Computed values

sodium lithium niobium oxide (NaLiNb$_{2}$O$_{6}$) (R3, #146), under biaxial strain of -2% in the (11$\bar{2}$0) plane; DFT (PBEsol); volume: 11.1 Å3/atom
Eu3Co6Al2 (Im-3m); PBE+U; volume: 17.1 Å3/atom
gallium aluminum antimonide (Ga$_{2}$AlSb$_{3}$) (C2/m, #12); DFT (r2SCAN); volume: 23.1 Å3/atom
ordered Hf$_{0.8}$Zr$_{0.2}$N (R$\bar{3}$m, #166), uniaxial strain ε = +0.5% along [11$\bar{2}$0]; MACE-MPA-0 (machine-learned potential); volume: 11.8 Å3/atom
NaCl-type lanthanum antimonide, under biaxial strain of +0.5% in the (001) plane; revPBE+D3(BJ)-ATM; volume: 33.8 Å3/atom [measured: unstrained LaSb (Fm-3m): volume = 34.35 Å³/atom (diffraction)]
LiCrTiO$_{4}$ (lithium chromium titanate) (Imma, #74), under biaxial strain of +2.4% in the (010) plane; DFT (PBEsol); volume: 10.4 Å3/atom
SrSbSe$_{3}$ (R$\bar{3}$, #148); PBE+D3(BJ); volume: 31.6 Å3/atom
GaAl3As3Sb (Ima2); DFT (PBEsol); volume: 24.4 Å3/atom
chalcopyrite copper gallium diselenide (I$\bar{4}$2d, #122); PET-MAD-S 1.6+D3(BJ) (machine-learned potential); volume: 21.5 Å3/atom [measured: volume = 21.76 Å³/atom (293 K, diffraction)]
Hf3Si3N8 (Pm); MACE-MPA-0+D3(BJ) (machine-learned potential); volume: 13.1 Å3/atom
Gd$_{3}$B$_{2}$O$_{6}$F$_{3}$ (C2/c, #15); PBE+U; volume: 11.9 Å3/atom
ordered Ge$_{0.375}$Si$_{0.625}$ (Amm2, #38), uniaxial strain ε = -0.8% along [010]; Tersoff (force field); volume: 20.9 Å3/atom
Al4AsSb3 (I-42m), -1.2% biaxial strain in the (001) plane; SCAN; volume: 27.3 Å3/atom
zinc-blende cadmium sulfide, uniaxial strain ε = -1.5% along [001]; PBEsol+D3(BJ); volume: 24.2 Å3/atom [measured: unstrained CdS (F-43m): volume = 24.81 Å³/atom (diffraction)]
ZrAs2 (Pnma), +3% biaxial strain in the (100) plane; PET-OMAD-S (machine-learned potential); volume: 19.4 Å3/atom [measured: unstrained ZrAs2 (Pnma): volume = 18.87 Å³/atom (diffraction)]
cadmium mercury sulfide (Cd$_{2}$HgS$_{3}$) (P3m1, #156); DFT-LDA; volume: 24.5 Å3/atom